DFT results

## monoclinic ordered Zn₀.₆₂₅Cd₀.₃₇₅S₀.₂₅Se₀.₅Te₀.₂₅ [Cm, No. 8]
hybrid DFT (HSE06) results
mixing energy relative to Cd₄SSe₂Te and Zn₄SSe₂Te in the Amm2 structure: 17.50 meV/atom

## monoclinic PdAuAg [C2, No. 5]
PET-MAD-S 1.6 (machine-learned potential) results
Hill-averaged shear modulus G_H: 33.18 GPa
VRH-averaged elastic modulus E: 91.39 GPa
isotropic Poisson ratio (VRH): 0.377
longitudinal wave speed c_L in a polycrystal: 3.499 km s⁻¹
polycrystalline transverse sound velocity: 1.554 km s⁻¹
Debye characteristic temperature from elastic data: 204.8 K

## orthorhombic Mg₂OS [Pmmn, No. 59], neutral sulfur self-interstitial, 32-atom supercell, referenced to the pure elements
OFR2 results
remark: doubtful: it includes the strain energy of another functional's geometry
E_f: 2.20 eV

## hexagonal VPdS₂(112̄0) [P6̄m2, No. 187], d_slab = 6.1 Å
HSEsol results
density of states within about 0.2 eV of the Fermi energy: 0.319 states/eV per atom

## tetragonal MgAc₂O₄(100) [I4/mmm, No. 139], d_slab = 9.8 Å
HISS results
remark: doubtful: it includes the strain energy of another functional's geometry
surface energy per unit area: 1.25 J/m^2

## rhombohedral Sr₂AgO₂Br [R3̄m, No. 166]
WC results
V/N: 22.8 A^3/atom

## orthorhombic SrPtAuAl₅(100) [Imm2, No. 44], d_slab = 4.1 Å
DFT (r2SCAN) results
remark: doubtful
density of states within about 0.2 eV of the Fermi energy: 0.614 states/eV per atom

## CaZnAl, (100)-oriented film, ~9 Å thick, indexed on the ordered crystal's axes, outermost Al replaced by Mg
DFT (r2SCAN) results
vacuum work function: 3.69 eV

## orthorhombic ordered Cd₀.₂Zn₀.₈S₀.₄Se₀.₆(100) [Imm2, No. 44], d_slab = 5.9 Å
PET-OMat-S (machine-learned potential) results
surface energy per unit area: 0.35 J/m^2

## Y2PTe [R-3m], (11-20) surface, 4.1 Å film
DFT (LDA) results
remark: doubtful
density of states within about 0.2 eV of the Fermi energy: 0.855 states/eV per atom

## rhombohedral Zn₆S₅Te [R3, No. 146], phosphorus substitutional on sulfur (site 3 of 3), 1/20 substitution
PET-OMat-S (machine-learned potential) results
substitution energy E_sub: 1.54 eV

## monoclinic Bi₆Se₄S₂Te₃ [Cm, No. 8]
rev-vdW-DF2 results
computed band gap: 0.36 eV

## hexagonal ZrAu₃Al₂ [P6₃/mmc, No. 194], palladium substitutional on gold (11-fold site), 1/18 substitution
DFT (LDA) results
density of states within about 0.4 eV of the Fermi energy: 0.423 states/eV per atom

## tetragonal CrPt₆In [P4/mmm, No. 123], lead substitutional on indium, 1/4 substitution
r2SCAN+rVV10 results
density of states within about 0.4 eV of the Fermi energy: 0.891 states/eV per atom
spin polarization ratio near the Fermi energy: 39.20 %
net spin magnetic moment per cell: 12.19 Bohr magnetons
largest local spin magnetic moment μ_spin: 3.147 Bohr magnetons

## orthorhombic V₁₂CuGe₃ [Pmmm, No. 47], neutral copper antisite on the vanadium site (site 3 of 5), 32-atom supercell, referenced to the pure elements
DFT (r2SCAN) results
E_f: 0.58 eV

## rhombohedral ordered Al₀.₅Ga₀.₅ [R3̄m, No. 166], neutral vacant aluminum site, -1.5% biaxial strain in the (0001) plane (cubic {111}), 32-atom supercell
hybrid DFT (HSE06) results
remark: doubtful
density of states within about 0.4 eV of the Fermi energy: 0.294 states/eV per atom

## trigonal Ac₂O₃ [P3̄m1, No. 164], neutral vacant oxygen site (4-fold site), 30-atom host supercell, Ac-rich regime
r2SCAN+D3(BJ) results
remark: doubtful: it includes the strain energy of another functional's geometry
E_f: 0.88 eV

## tetragonal V₈Cr(101) [I4/mmm, No. 139], d_slab = 8.4 Å
HISS results
vacuum work function: 3.60 eV

## In3Bi3Se3S5 [P1]
DFT (r2SCAN) results
avg. distance from S to its 4 NNs: 2.768 Å

## Nb3Ru4Cu [I4/mmm], (100) surface, 4.4 Å film
DFT (r2SCAN) results
computed band gap: 0.00 eV

## tetragonal Ti₃InAl₂ [P4/mmm, No. 123], vanadium substitutional on titanium (next to 8 Al and 4 Ti), 1/12 substitution
DFT (PBEsol) results
density of states within about 0.4 eV of the Fermi energy: 0.835 states/eV per atom

## BaPd2Ge [R-3m], (11-20) surface, 13.1 Å film
optB88-vdW results
density of states within about 0.2 eV of the Fermi energy: 0.535 states/eV per atom

## Ba3V2O8 [R-3m], Er substituting for V, 1 in 8
DFT (PBEsol) results
computed largest gap near E_F: 2.390 eV
computed electronic gap between occupied and empty levels: 0.326 eV
observed: undoped Ba3V2O8 (R-3m): band gap = 3.8 eV (powder, diffuse reflectance)

## monoclinic ordered Mg₀.₁₂₅Zn₀.₈₇₅O [C2/m, No. 12], neutral vacant oxygen site (site 1 of 4), 48-atom supercell
HISS results
computed largest gap near E_F: 2.482 eV
computed electronic gap between occupied and empty levels: 2.482 eV

## Na4H8InBO8Cl2 [P-4m2]
mBEEF results
electron effective mass: 0.58 m_e

## CuNb2O6 [P-1]
DFT (PBEsol) results
remark: not the ground state
computed band gap: 0.16 eV
observed: CuNb2O6 (phase not stated): band gap = 1.9 eV

## 2H-WS₂ [P6₃/mmc, No. 194], germanium substitutional on sulfur, 1/16 substitution
BEEF-vdW results
remark: doubtful: it relaxed to a cell whose proportions differ from the given one's by over 8%
computed largest gap near E_F: 0.881 eV
computed electronic gap between occupied and empty levels: 0.000 eV
observed: WS2 (P63/mmc): band gap = 1.3 eV (single crystal, p-type)

## tetragonal CaCu₂Al₂(100) [P4/nmm, No. 129], d_slab = 6.2 Å
MS-PBEl results
remark: doubtful: it includes the strain energy of another functional's geometry
surface energy per unit area: 1.14 J/m^2

## Cu2SiSe4 [I-42m], neutral Cu vacancy, 35-atom cell, from the pure elements
hybrid DFT (HSE06) results
remark: doubtful: it includes the strain energy of another functional's geometry
E_f: 1.82 eV

## monoclinic V₅Al₃ [C2/m, No. 12], molybdenum substitutional on vanadium (next to 4 Al and 8 V), 1/20 substitution
PET-OMat-S (machine-learned potential) results
substitution energy E_sub: 0.25 eV

## Nb2PtSi2 [C2/m], Co substituting for Pt, 1 in 6
hybrid DFT (HSE06) results
substitution energy E_sub: 1.09 eV

## rhombohedral Y₄Ir₂Pd [R3̄m, No. 166]
PET-MAD-S 1.6 (machine-learned potential) results
bulk modulus B_0: 82 GPa